DFT results

Within HSE, the (10-10) facet of AgIn (space group P6/mmm) (slab thickness = 13.1 Å) (remark: doubtful) is found to have a density of states within about 0.2 eV of the Fermi level of 0.341 states/eV per atom. The (010) facet of NaO2Br (space group P21/c) (slab thickness = 11.3 Å) was studied in HSE, where its electron affinity equals 1.74 eV. Within GGA-PBEsol, a (001) surface slab of Zr3Se4 (ca. 12 Å thick) is found to have a work function of 4.76 eV. Within HSE, the (010) facet of Ti5FeN6 (space group C2/m) (slab thickness = 13.4 Å) (remark: not the ground state; doubtful: it includes the strain energy of another functional's geometry) is found to have a surface energy of 2.94 J/m2. The (100) facet of CaSbO4 (space group P-1) (slab thickness = 15.4 Å) was studied in LDA (remark: doubtful: it includes the strain energy of another functional's geometry), where its surface energy equals 1.35 J/m2. Within r²SCAN, Ti3MoCo2 (space group P4/mmm) is found to have a volume of 13.8 Å³/atom. Ti2SnS4Te2 (space group Cm) was studied in optB88-vdW, where its density of states within about 0.4 eV of the Fermi level equals 0.339 states/eV per atom and its energy of mixing from Ti3S4Te2 and Sn3S4Te2 in the C2/m structure equals 50.02 meV/atom. ordered Mg0.25Cd0.75S0.25Te0.75 (space group R3m) was studied in r²SCAN, where its lattice constant a equals 4.500 Å and its lattice constant c equals 44.12 Å. A neutral missing oxygen atom (v_O) (4-fold site) in BiFeAl2O6 (space group R3) (40-site supercell) was studied in GGA-PBEsol (remark: not the ground state), where its net spin moment of the cell equals 18 μB and its largest spin moment on one atom equals 3.736 μB. The (100) surface of LaInOSe2 (space group P4/nmm) (8.2 Å film) was studied in BLYP (remark: doubtful: it includes the strain energy of another functional's geometry), where its surface energy equals 0.28 J/m2. Ruthenium replacing iron (Ru_Fe) in full-Heusler Co2FeAl (sublattice concentration 1/8) was studied in GGA-PBEsol, where its substitution energy equals 1.01 eV. Within HSE, cobalt replacing molybdenum (Co_Mo) in Mo3Al2C (space group P4132) (sublattice concentration 1/12) is found to have a density of states within about 0.4 eV of the Fermi level of 0.404 states/eV per atom. Aluminum replacing zinc (Al_Zn) in Ti2ZnN (space group P63/mmc) (sublattice concentration 1/8) was studied in GGA-PBEsol, where its substitution energy equals -0.63 eV. Within HSE, bromine replacing tellurium (Br_Te) (next to 3 Au, 1 Sb and 2 Sn) in AuSnSbTe3 (space group P21/m) (sublattice concentration 1/12) is found to have a substitution energy of -0.10 eV. Within HSE, lithium replacing titanium (Li_Ti) (15-fold site) in Mn5Si3-type pentatitanium trisilicide (sublattice concentration 1/20) is found to have a substitution energy of 1.82 eV. dititanium carbide (Ti2C) (space group Pnma) was studied in BEEF-vdW (remark: doubtful: it includes the strain energy of another functional's geometry), where its formation energy equals -0.65 eV/atom. Within HSE, tin replacing germanium (Sn_Ge) in Ca2GeS4 (space group Ama2) (sublattice concentration 1/4) is found to have a calculated widest gap near the Fermi level of 3.733 eV and a calculated gap between filled and empty levels of 3.733 eV. Sc4GeCBi (space group P21/m) was studied in r²SCAN, where its density of states within about 0.4 eV of the Fermi level equals 0.590 states/eV per atom. Within r²SCAN+SOC, a neutral missing indium atom (v_In) (site 1 of 3) in In3Al2N3As2 (space group Cm) (30-site supercell) is found to have a density of states within about 0.4 eV of the Fermi level of 0.226 states/eV per atom. Within rVV10, a nanosheet of Hf2TaS3Se3 (space group R3) (1 layer thick) (remark: doubtful) is found to have a work function of 5.07 eV. Within HISS, lead replacing aluminum (Pb_Al) in Zr2ZnAl (space group I4/mmm) (sublattice concentration 1/8) is found to have a density of states within about 0.4 eV of the Fermi level of 0.575 states/eV per atom. The (100) facet of ordered Si0.5Ge0.5 (space group Fmmm) (H-terminated 13.7 Å slab) was studied in HSE, where its distance between the film's outermost nuclei other than H equals 11.78 Å and its shortest distance between two atoms other than H equals 2.340 Å. Within GGA-PBEsol, a neutral In interstitial in In3Ga4AlAs8 (space group Cm) (32-atom cell) is found to have a calculated gap between filled and empty levels of 0.000 eV. Within r²SCAN, K2MgZrSe3S (space group Pm) is found to have a mean distance from S to its 3 nearest neighbours of 2.665 Å and a mean distance from Se to its 3 nearest neighbours of 2.732 Å. Manganese replacing hafnium (Mn_Hf) (10-fold site) in Hf3Te2 (space group I4/mmm) (sublattice concentration 1/15) was studied in r²SCAN+rVV10, where its substitution energy equals 1.26 eV. A neutral missing hafnium atom (v_Hf) in Hf3Ta2Ga3 (space group P-31m) (48-site supercell) was studied in r²SCAN, where its mean outward shift of the defect site's first shell of neighbours equals -0.013 Å and its largest shift of a host atom equals 0.136 Å. In experiments on InAs (wurtzite, P63mc), the band gap is 0.44 eV (nanostructure, 300 K, polarized photocurrent spectroscopy). Within HISS, WZ indium monoarsenide is found to have a calculated widest gap near the Fermi level of 0.840 eV and a calculated gap between filled and empty levels of 0.840 eV. A neutral arsenic-on-indium antisite defect (As_In) (site 2 of 3) in In3Al3P2As4 (space group P3m1) (48-site supercell) was studied in HSE, where its mean outward shift of the defect site's first shell of neighbours equals 0.016 Å and its largest shift of a host atom equals 0.138 Å. Ni7B3 (space group P63mc) was studied in r²SCAN, where its lattice constant a equals 6.924 Å and its lattice constant c equals 4.309 Å. The (100) surface of MgLaPd2Al (space group P4/nmm) (12.8 Å film) was studied in MVS, where its density of states within about 0.2 eV of the Fermi level equals 0.628 states/eV per atom. In3P2As (space group Cc) was studied in MACE-MPA-0 (machine-learned potential), where its lowest optical phonon at the zone centre (negative if imaginary) equals 54.74 cm⁻¹. Within MACE-MPA-0 (machine-learned potential), NbCu2Zn3 (space group P4/mmm) (remark: doubtful: it relaxed to a cell whose proportions differ from the given one's by over 8%) is found to have a shear modulus (Hill average) of 51.57 GPa, a Young's modulus (Hill average) of 137.0 GPa, an elastic constant C11 of 188.7 GPa, an elastic constant C12 of 105.3 GPa, an elastic constant C13 of 119.6 GPa and an elastic constant C33 of 142.1 GPa.